Task: estimate the diffusion Monte Carlo on cohesion (with LDA's fixed nodes) result for Na4 P4 Si1 Sr2 (No. 9).
Answer: diffusion Monte Carlo cohesive energy 3.14 eV/atom

Task: estimate the r2SCAN meta-GGA result for O1 Y3 (No. 167).
Answer: V/N 23.3 Å^3/atom

Task: estimate the G0W0 with spin-orbit coupling result for Ca6 Hf1 Se8 (No. 225).
Answer: computed band gap 3.39 eV

Task: estimate the HSE06 hybrid DFT result for Co2 O6 Sr3 (No. 167).
Answer: computed band gap 2.74 eV

Task: estimate the r2SCAN meta-GGA result for Al5 Co6 Mn1 (No. 65).
Answer: ρ 6.58 g/cm³, energy above the convex hull of competing phases 16 meV atom⁻¹, atomization energy per atom 4.59 eV/atom and density of states at the Fermi energy 0.37 per eV per atom

Q: What does a learned potential, Reuss's bound at 300 K, on a structure that the potential relaxed and DFT didn't give for Ga1 Na1 O6 Si2 (No. 15)?
A: The Reuss-averaged bulk modulus BR at 300 K (ML potential) is 127.9 GPa.
In experiments on Ga1 Na1 O6 Si2 (C2/c), the bulk modulus is 122 GPa (clinopyroxene, 300 K).

Q: What does r2SCAN meta-GGA give for Ga12 Ho4 Pd1 (No. 229)?
A: The formation energy from the elements is -0.64 eV/atom.

Q: What does r²SCAN+rVV10 give for the (111) surface of Ag2BeSnSe4 (I-42m) (remark: may be polar)?
A: The specific surface energy is 0.51 J/m2.